We ran MEAM (force field) on VCo₃ (Pm3̄m) (+2% isotropic strain within the (111) plane) and found that its volume is 11 Å³/atom. Experiment gives unstrained VCo3 (P6/mmm) a volume of 11.21 Å³/atom (diffraction).
When AsOFCl₂ (P2₁/c) is calculated with r²SCAN+D3(BJ), the volume is 22 Å³/atom.
We ran HSE06 on NbCu2 (Fd-3m) and found that its volume is 14 Å³/atom.
When CsNa2TaSe3O (Cm) (at 3 GPa) is calculated with HSE06, the volume is 26 Å³/atom.
When FeCoPtNi (Pmmm) is calculated with MACE-MPA-0 (machine-learned potential), the volume is 13 Å³/atom.
We ran PBEsol on Y₉ZnGa₂ (Cmmm) and found that its volume is 27 Å³/atom.
When Cs₂MgSnSe₄ (I4̄2m) is calculated with r2SCAN, the volume is 34 Å³/atom.
When SnSi₅C₆ (R3) is calculated with r2SCAN, the volume is 11 Å³/atom.
When La₂Au₆Zn (P3̄m1) is calculated with r²SCAN+rVV10+SOC, the volume is 21 Å³/atom.
We ran r2SCAN on Zn₆Hg₂S₆TeSe (Imm2) and found that its volume is 23 Å³/atom.
When ZrTi₃O₈ (Pm) (ε_[010] = -1.2%, uniaxial) is calculated with PBEsol, the volume is 12 Å³/atom.
We ran PET-OMat-S (machine-learned potential) on TiPtRu2 (P21/m) and found that its volume is 15 Å³/atom.
We ran GAM on SbAl2NAs2 (Imm2) and found that its volume is 21 Å³/atom.
When GeSn₈C (R3m) is calculated with GFN1-xTB (tight binding), the volume is 28 Å³/atom.
When CoNiAl₂ (Fm3̄m) is calculated with AM05, the volume is 12 Å³/atom.
We ran r²SCAN+rVV10 on As2Ga2S3Te3 (R3m) (-1% biaxial strain in the (0001) plane) and found that its volume is 23 Å³/atom.
We ran HSE06 on B₄NP₂As (P3m1) and found that its volume is 11 Å³/atom.
When WCr₂PtP (P4/mmm) is calculated with r2SCAN, the volume is 16 Å³/atom.
When UFe₃B₂ (P6/mmm) is calculated with SCAN+rVV10, the volume is 10 Å³/atom. As measured, UFe3B2 (P6/mmm) has a volume of 11.04 Å³/atom (diffraction).
When TaWS₂Se₂ (P3̄m1) is calculated with r²SCAN+D3(BJ), the volume is 20 Å³/atom.
We ran PBEsol on FeNiF₆ (R3̄) and found that its volume is 12 Å³/atom.
We ran PBEsol on Ta3NbW2Ag2 (Pmm2) (at 12 GPa) and found that its volume is 16 Å³/atom.
When Ba₄AgAuO₆ (Cmcm) is calculated with PET-OMAD-S (machine-learned potential), the volume is 18 Å³/atom. When Ba4AgAuO6 (Cmcm) is measured, the volume is 18.22 Å³/atom (diffraction).
When Fe₁₀MnCo (P1̄) is calculated with HSE06 (remark: doubtful), the volume is 13 Å³/atom.